Simulation summary

tetragonal SrNa₂SiO₄ (#121) | DFT (PBEsol) | incompressibility 76 GPa
cubic Li₃SbO₄ (#218) | AM05 | volume per atom 11 Å³ per atom [measured: Li3SbO4 (P2/c): volume 9.49 Å³/atom (293 K, diffraction)]
monoclinic Zn₂Pb₃SeSTe₃ (#8) | r2SCAN meta-GGA | G_Hill 10.91 GPa | polycrystalline Young's modulus (Hill) 28.35 GPa | highest Γ-point phonon frequency of the simulation cell 328.0 1/cm | ΔH_mix relative to Pb₃Zn₂S₂Te₃ (Cm) and Pb₃Zn₂Se₂Te₃ (Cm) -3.019 meV per atom | νH 0.300 | longitudinal sound speed in the polycrystalline material 2.435 km/s
trigonal Al₃As₂Sb (#156), +1% equibiaxial strain in (0001) | RS-DDH | theoretical minimum direct energy gap 1.222 eV
orthorhombic LiCuPt₂ (#47), in the unit cell of Pt₂CuZn | r2SCAN meta-GGA | average DOS within approximately ±0.2 eV of the Fermi level 0.654 states/eV per atom | average electron speed at the Fermi level 4.346 10⁵ m/s | directionally averaged bare plasma frequency 6.249 eV | ρ0λ averaged over transport directions 8.711 10⁻¹⁶ Ω m²
tetragonal Al₂MnTe₄ (#121) | HSE06 hybrid DFT | maximum spin magnetic moment on a single atom 4.612 μB
trigonal Al₂Hf₄CB (#164) | PET-MAD-S 1.6 (machine-learned potential) | min. optical phonon freq. at Γ (imag. as negative) 50.81 1/cm
orthorhombic perovskite TiBaO₃ | SCAN | volume per atom 13 Å³ per atom [measured: volume 12.87 Å³/atom (diffraction)]
Ag2SnSTeSe (Cc) | optPBE-vdW | speed of sound (shear waves, polycrystal) 1.379 km/s | Debye characteristic temperature from elastic data 150.0 K
tetragonal FePt₂Ni (#123) | TM | net magnetic moment μ 1.2 μB per atom
monoclinic PbSnS₂ (#6) | rev-vdW-DF2 | theoretical minimum direct energy gap 0.942 eV
Ba2MgPd (R3m) | M06-SX | average DOS within approximately ±0.2 eV of the Fermi level 0.465 states/eV per atom | average electron speed at the Fermi level 4.682 10⁵ m/s
MgZnTe2 (P-4m2), -2.25% biaxial strain in the (001) plane | DFT (PBEsol) | volume per atom 30 Å³ per atom
Pt3Se4Te2 (P3m1), +1.6% uniaxial strain along [11-20] | r²SCAN+D3(BJ) | min. optical phonon freq. at Γ (imag. as negative) 30.49 1/cm
beta1-AlCu₃, +0.75% [111] uniaxial strain | MS-PBEl | volume per atom 12 Å³ per atom
tetragonal GaCo₂LiS₄ (#121) | mBJ | net magnetic moment μ 0.0 μB per atom
MgTiPtIr (F-43m) | BLYP (remark: doubtful: it includes the strain energy of another functional's geometry) | E_f -0.9 eV per atom
rhombohedral Zn₃Cd₂S₃Se₂ (#160) | r2SCAN meta-GGA | min. optical phonon freq. at Γ (imag. as negative) 30.05 1/cm | lattice thermal conductivity (κxx + κyy + κzz)/3 at 300 K 5.375 W m⁻¹ K⁻¹ | lattice thermal conductivity perpendicular to the c axis at 300 K 6.097 W m⁻¹ K⁻¹ | average κL at 300 K (isotopically pure) 5.505 W m⁻¹ K⁻¹
IrAgCu2 (P4/mmm) | HSE06 hybrid DFT | volume per atom 14 Å³ per atom
monoclinic Pt₂Ru (#12) | DFT (PBEsol) | volume per atom 14 Å³ per atom
Si7C (Amm2) | optB86b-vdW | average DOS within approximately ±0.2 eV of the Fermi level 0.082 states/eV per atom
gamma''-Ni₃Nb (#139), +1% [110] uniaxial strain | r2SCAN meta-GGA | theoretical Eg 0.0 eV
orthorhombic Na₂RbH₃ (#71) | DFT (PBEsol) | static εr 9
tetragonal Al₂S₂Te (#109) | r²SCAN+D4 | me* 0.46 m_0
tetragonal IrTaSr (#129) | DFT (PBEsol) | volume per atom 25 Å³ per atom
trigonal Ni₂Pt₇ (#162), +2.4% equibiaxial strain in (112̄0) | HSE06 hybrid DFT | theoretical Eg 0.0 eV
rhombohedral ZnSrO₂ (#166), under 12 GPa pressure | r2SCAN meta-GGA | theoretical minimum direct energy gap 3.765 eV [measured: ZnSrO2 (Pnma): band gap 3.95 eV (nanostructure, optical absorption edge)]
Ba4AsSe2I (P2/m) | DFT (PBEsol) | theoretical Eg 0.2 eV
tetragonal CsCl₂ (#139) | PBEsol+D4 | static εr 9
CaMn2Sn2 (I4/mmm) | SCAN+rVV10 | average DOS within approximately ±0.2 eV of the Fermi level 0.354 states/eV per atom | maximum spin magnetic moment on a single atom 3.938 μB
tetragonal CuRh₂MgB (#123), in the unit cell of MgRh₂PtB | DFT-LDA | average DOS within approximately ±0.2 eV of the Fermi level 0.204 states/eV per atom
tetragonal Sn₂InZr (#123) | PET-OMAD-S (machine-learned potential) | min. optical phonon freq. at Γ (imag. as negative) 74.17 1/cm